DFT results

## monoclinic BiTe2Y3 in C2/m
r2SCAN results
unit-cell parameter a: 7.624 Å
b-axis length: 13.15 Å
lattice constant c: 4.411 Å
theoretical density: 6.726 g/cm3
avg. NN distance rNN: 3.106 Å
Y–neighbour distance averaged over the 6 closest atoms: 3.110 Å

## Ba2Pd3As3 in Immm, neutral Ba vacancy (next to 6 As and 8 Pd), 32-atom cell
r2SCAN results
average DOS within approximately ±0.4 eV of the Fermi level: 0.429 states/eV per atom

## trigonal CHfSbZr (11-20) surface in P-3m1, 8.5 Å thick layer
HSE06 results
remark: doubtful: it includes the strain energy of another functional's geometry
surface formation energy: 1.8 J/m2

## orthorhombic IrLa2Lu4Te2 in Amm2
PBEsol results
theoretical density: 10.10 g/cm3
avg. NN distance rNN: 2.975 Å
unit-cell parameter a: 3.859 Å
b-axis length: 14.18 Å
lattice constant c: 8.567 Å
La–neighbour distance averaged over the 2 closest atoms: 2.937 Å

## orthorhombic AgAuLa2Mg4 (110) surface in Amm2, 8.0 Å thick layer
WC results
remark: doubtful: it includes the strain energy of another functional's geometry
surface formation energy: 1.3 J/m2

## monoclinic Pt2S2Se4Zr in Cm, sheet, 1 monolayer
HSE06+D3 results
avg. NN distance rNN: 2.468 Å
vertical distance between the top and bottom atoms: 3.191 Å
unit-cell parameter a: 3.658 Å
b-axis length: 18.27 Å

## orthorhombic O7TaY3 in C222_1
OFR2 results
atomic volume: 13 Å³ per atom
measured: volume 13.17 Å³/atom (diffraction)

## rhombohedral Cd2O6SbY in R3, Mo substitutional on Sb, 1 of 4 replaced
PBE0 results
remark: doubtful: the run may have ended in a false, metastable or unconverged electronic or spin state
calculated widest DOS gap near the Fermi level EF: 3.183 eV
calculated occupied-unoccupied gap: 0.000 eV

## trigonal GeS3Se3Sn2 in P3m1, neutral Sn interstitial, 36-atom supercell, elemental reference states
optB86b-vdW results
remark: doubtful: it includes the strain energy of another functional's geometry
ΔEf: -0.6 eV

## rhombohedral BrCuO2Sr2 in R-3m
HSE06 results
calculated direct gap Eg,dir: 4.265 eV

## triclinic MoTe8TiW2 in P1
rVV10 results
average DOS within approximately ±0.4 eV of the Fermi level: 0.506 states/eV per atom

## anorpiment (As2S3) in P-1, Pb substitutional on As (site 1 of 4), 1 of 16 replaced
HSE06+D3(BJ) results
calculated widest DOS gap near the Fermi level EF: 2.156 eV
calculated occupied-unoccupied gap: 0.092 eV
largest single-site spin moment (m_max): 0.161 Bohr magnetons
measured: undoped As2S3 (amorphous, glass): band gap 2.5 eV

## tetragonal CuPt2Zn in I4/mmm, neutral antisite Pt on the Cu sublattice, 32-atom supercell, elemental reference states
PET-OMAD-S (machine-learned potential) results
ΔEf: 0.5 eV

## monoclinic Bi2CuIn2 in C2/c, Cd substitutional on In, 1 of 12 replaced
SOGGA results
remark: doubtful: it includes the strain energy of another functional's geometry
substitution energy: 0.1 eV

## FeRu2Ir8 in Cm
HSE06 results
remark: not the ground state
average DOS within approximately ±0.4 eV of the Fermi level: 0.647 states/eV per atom
degree of spin polarisation around EF: 1.27 %
largest single-site spin moment (m_max): 3.548 Bohr magnetons

## Cs2PdBi2 in Cmcm, (010) surface, 15.1 Å film
HSE12 results
ionization potential: 2.7 eV

## ZrCuGa in Pnma, (100) surface, 12.9 Å film
HSE06 results
remark: doubtful: it includes the strain energy of another functional's geometry
surface formation energy: 2.1 J/m2

## ZrSn4S10, sheet
PBEsol results
EA: 5.7 eV

## trirutile O6Ta2Zn, Cd substitutional on Ta, 1 of 8 replaced
r2SCAN+rVV10 results
total spin magnetic moment of the cell: 2.927 Bohr magnetons
largest single-site spin moment (m_max): 0.351 Bohr magnetons

## CsCl-type MnNi
AM05 results
average DOS within approximately ±0.4 eV of the Fermi level: 0.802 states/eV per atom
degree of spin polarisation around EF: -41.90 %
largest single-site spin moment (m_max): 3.397 Bohr magnetons

## tetragonal Al2Co2Cu2HfTi in P-4m2, neutral vacancy on the Al sublattice (14-fold site), 32-atom supercell, elemental reference states
PET-OMat-S (machine-learned potential) results
ΔEf: 3.2 eV

## CdGeN2, (010) film, ~14 Å thick, indexed on the ordered crystal's axes, outermost Cd replaced by Hg
vdW-DF3-opt2 results
calculated bandgap: 0.9 eV

## trigonal HfS2Se8Sn4 in P3m1, P substitutional on S (site 2 of 2), P doping level: 12.5%
rVV10 results
total spin magnetic moment of the cell: 0.959 Bohr magnetons
largest single-site spin moment (m_max): 0.254 Bohr magnetons

## tetragonal CFeGaLa2 in P4/mmm
PBEsol+DMFT results
highest long-lived on-site d-electron moment in the paramagnetic (PM) phase: 1.020 Bohr magnetons
largest instantaneous d-electron local moment: 2.047 Bohr magnetons
QP mass enhancement: 2.002